[HSE06, on the structure from r²SCAN+U, of the electrons alone, at long wavelengths] CrHO4Ti (Pmc2_1): birefringence = 0.222, refractive index = 2.151
[r²SCAN, of the electrons alone, at long wavelengths] V2Sb24O41 (P222): birefringence = 0.052, refractive index = 2.358
[HSE06, on the structure from r²SCAN+U, of the electrons alone, at long wavelengths] Fe2O10P3 (P2_1/m): birefringence = 1.135, refractive index = 2.155
[HSE06, of the electrons alone, at long wavelengths] sillenite-type bismuth silicon oxide: birefringence = 0.000, refractive index = 2.288; vs experiment: refractive index = 2.54 (single crystal, at 633 nm)
[r²SCAN, of the electrons alone, at long wavelengths] Ba4Ti3O10 (barium titanium oxide) (Fmm2): birefringence = 0.061, refractive index = 2.229
[r²SCANh, of the electrons alone, at long wavelengths] orthorhombic CaZrO3 (Pnma): birefringence = 0.018, refractive index = 2.015; vs experiment: refractive index = 2.06 (orthorhombic perovskite, at 589 nm, greatest principal value)
[r²SCAN, of the electrons alone, at long wavelengths] Cd(C5H3O2N2)(N3) (P21/c): birefringence = 0.244, refractive index = 1.707
[r²SCAN, of the electrons alone, at long wavelengths] wurtz-kesterite Ag2S4SiZn: birefringence = 0.071, refractive index = 2.419
[r²SCAN, of the electrons alone, at long wavelengths] zirconium nitride fluoride (P2_1/c): birefringence = 0.673, refractive index = 2.362
[HSE06, of the electrons alone, at long wavelengths] Al2O7Si2 (C2/c): birefringence = 0.016, refractive index = 1.629; vs experiment: Al2O7Si2 (high-pressure phase): refractive index = 1.757 (at 589 nm, mean index, synthesised above about 100 kbar, possible OH content)
[r²SCAN, of the electrons alone, at long wavelengths] Cs2Hf(BO3)2 (R-3m): birefringence = 0.141, refractive index = 1.744
[HSE06, of the electrons alone, at long wavelengths] layered alpha-lithium aluminate: birefringence = 0.049, refractive index = 1.702; vs experiment: LiAlO2 (phase not stated): refractive index = 1.6223 (at 589 nm, middle principal value)
[r²SCAN, of the electrons alone, at long wavelengths] Na2MgSnS4 (C2): birefringence = 0.084, refractive index = 2.116
[B3LYP, of the electrons alone, at long wavelengths] NaAlTe2 (sodium aluminum telluride) (I4/mcm): birefringence = 0.262, refractive index = 2.425
[r²SCAN, of the electrons alone, at long wavelengths] Na2CdGeO4 (I-4): birefringence = 0.053, refractive index = 1.737
[r²SCAN, of the electrons alone, at long wavelengths] barium zinc tantalate (P-3m1): birefringence = 0.019, refractive index = 2.113
[r²SCAN0, of the electrons alone, at long wavelengths] barium orthogermanate (I4/mmm): birefringence = 0.026, refractive index = 1.935; vs experiment: Ba2GeO4 (orthorhombic, Pnma): refractive index = 1.83 (at 589 nm, least principal value)
[r²SCANh, of the electrons alone, at long wavelengths] As4HgMgSi2 (I-4): birefringence = 0.063, refractive index = 3.261
[r²SCANh, of the electrons alone, at long wavelengths] Rb4NaTa5O15 (rubidium sodium tantalum oxide) (Pm): birefringence = 0.065, refractive index = 2.128
[r²SCAN, of the electrons alone, at long wavelengths] As2CaO6 (P-31m): birefringence = 0.173, refractive index = 1.833; vs experiment: refractive index = 1.629 (at 589 nm, least principal value)
[r²SCAN+U, of the electrons alone, at long wavelengths] Mg3WO6 (magnesium tungsten oxide) (R-3): birefringence = 0.028, refractive index = 1.937
[r²SCAN0, of the electrons alone, at long wavelengths] rock-salt SrO (Fm-3m): birefringence = 0.000, refractive index = 1.796; vs experiment: refractive index = 1.871 (at 589 nm)
[HSE06, of the electrons alone, at long wavelengths] MgZnO2 (P3m1): birefringence = 0.001, refractive index = 1.787
[HSE06, of the electrons alone, at long wavelengths] Sr2Ta2O7 (Cmcm): birefringence = 0.069, refractive index = 1.971
[r²SCANh, of the electrons alone, at long wavelengths] Ba4Nb2WO12 (R3m): birefringence = 0.121, refractive index = 2.096
[r²SCAN, of the electrons alone, at long wavelengths] potassium thioantimonate (I-43m): birefringence = 0.000, refractive index = 1.949
[HSE06, of the electrons alone, at long wavelengths] Na2Sb4O11 (R-3c): birefringence = 0.034, refractive index = 1.922
[r²SCAN, of the electrons alone, at long wavelengths] AsN3Th3 (R-3): birefringence = 0.070, refractive index = 2.984
[HSE06, of the electrons alone, at long wavelengths] tristrontium aluminate (I4/mmm): birefringence = 0.009, refractive index = 1.813; vs experiment: Sr3Al2O6 (Pa-3): refractive index = 1.728 (powder, at 589 nm, grain immersion)
[HSEsol, of the electrons alone, at long wavelengths] Al2SbP (P-4m2): birefringence = 0.043, refractive index = 2.966
[r²SCAN, of the electrons alone, at long wavelengths] moganite (silica): birefringence = 0.012, refractive index = 1.543; vs experiment: SiO2 (cristobalite): refractive index = 1.487 (at 589 nm); SiO2 (quartz, P3121): size of the birefringence = 0.009 (approximate value)
[HSEsol, of the electrons alone, at long wavelengths] ordered Mg0.125Cd0.875Te (F-43m): birefringence = 0.000, refractive index = 2.621